When hexagonal Zr3N4 (No. 176) is calculated with DFT (PBE), the net magnetization is 0.0 μB per atom.
We ran r2SCAN meta-GGA on triclinic Li3V2O5 (No. 2) and found that its calculated density is 3.98 g/cm3, its energy above the convex hull of competing phases is 40 meV/atom and its E_coh is 5.36 eV/atom.
We ran DD-r2SCANH with spin-orbit coupling on HgNiS2 (C2/m) and found that its computed band gap is 1.4 eV.
We ran r2SCAN meta-GGA on hexagonal Hf2Re3Ir (No. 194) and found that its mean atomic volume is 17 Å³/atom.
We ran HSE06 hybrid DFT on trigonal KLuMo2O8 (No. 164) and found that its computed minimum direct band gap is 5.56 eV.
When Li4ZrTiO6 (C2/m) is calculated with G0W0@r2SCAN, before the exciton, the computed G0W0 band gap without excitonic effects is 4.95 eV.
We ran DFT (PBE) on BaCaAl2O5 (P4/mmm) and found that its enthalpy of formation is -2.9 eV/atom.
We ran r2SCAN meta-GGA on La4C (P3m1) and found that its enthalpy of formation is -0.1 eV/atom.
We ran r2SCAN meta-GGA on tetragonal Gd2Co2Ru3Ga9 (No. 139) and found that its calculated density is 9.04 g/cm3, its E_coh is 4.29 eV/atom and its D(EF) is 0.328 per eV per atom.
We ran DFT (PBE) on orthorhombic W2IrB6 (No. 63) and found that its calculated density is 12.20 g/cm3, its energy above the convex hull of competing phases is -15 meV/atom, its E_coh is 7.18 eV/atom and its D(EF) is 0.18 per eV per atom.
We ran a learned potential, harmonic, on a structure that the potential relaxed and DFT didn't on orthorhombic CaRe2O6 (No. 26) and found that its lowest zone-center optical phonon frequency (MLIP, imaginary shown as negative) is 56 1/cm, its highest Γ-point phonon frequency without LO-TO splitting (machine-learning potential) is 795 1/cm, its lowest phonon frequency at cell-doubling wavevectors from a machine-learning potential (negative if imaginary) is 42 1/cm, its MLIP minimum phonon frequency ω_min (negative if imaginary, otherwise 0) is 0 1/cm, its MLIP maximum phonon frequency is 820 1/cm and its average phonon frequency from a machine-learning interatomic potential is 376 1/cm.
We ran HSE06 hybrid DFT on orthorhombic CaHfO3 (No. 74) and found that its computed band gap is 5.7 eV.
We ran r2SCAN meta-GGA on cubic Fe4Co3Ge (No. 229) and found that its calculated density is 8.29 g/cm3, its energy above the convex hull of competing phases is 119 meV/atom, its E_coh is 4.65 eV/atom and its D(EF) is 0.82 per eV per atom.
When rhombohedral Li2CoCrO4 (No. 166) is calculated with r2SCAN+U, the enthalpy of formation is -2.0 eV/atom.
We ran r2SCAN+rVV10 on tetragonal MnNiGe (No. 129) and found that its calculated density is 7.83 g/cm3, its E_coh is 4.45 eV/atom and its D(EF) is 0.27 per eV per atom.
When triclinic CuMn(BO3)2 (No. 2) is calculated with r2SCAN meta-GGA, the maximum local moment m_max is 2.48 μ_B, the magnetisation μ0M is 0.27 T and the ferromagnetic stabilization energy relative to the lowest competing magnetic order is -15 meV per magnetic atom.
When monoclinic Na2LiBO3 (No. 11) is calculated with r2SCAN meta-GGA, the net magnetization is 0.0 μB per atom.
When rhombohedral NaFe2OsO6 (No. 146) is calculated with r2SCAN meta-GGA, the net magnetization is 0.7 μB per atom.
When tetragonal V5Sb4 (No. 87) is calculated with r2SCAN meta-GGA, the calculated density is 6.68 g/cm3, the energy above the convex hull of competing phases is 65 meV/atom, the E_coh is 3.94 eV/atom and the D(EF) is 0.31 per eV per atom.
We ran r2SCAN meta-GGA on double perovskite Sr2AlTaO6 (Fm-3m) and found that its energy released on CO2 uptake is 1.36 eV per molecule and its CO2 uptake by weight in the first reaction step is 13.8 %.
When orthorhombic NaReO4 (No. 63) is calculated with r2SCAN+rVV10, the enthalpy of formation is -2.0 eV/atom. In experiments on NaReO4 (I41/a), the formation enthalpy is -1042 kJ/mol (298.15 K).
We ran DFT (PBE) on c-Na3SbS4 and found that its mean atomic volume is 24 Å³/atom. Experiment gives Na3SbS4 (P-421c) a volume of 23.39 Å³/atom (diffraction).
When tetragonal BaMgPH (No. 129) is calculated with r2SCAN meta-GGA, the calculated density is 3.63 g/cm3, the energy above the convex hull of competing phases is -26 meV/atom and the E_coh is 3.34 eV/atom.
When orthorhombic ZnV2O6 (No. 20) is calculated with r2SCAN+U, the enthalpy of formation is -2.2 eV/atom.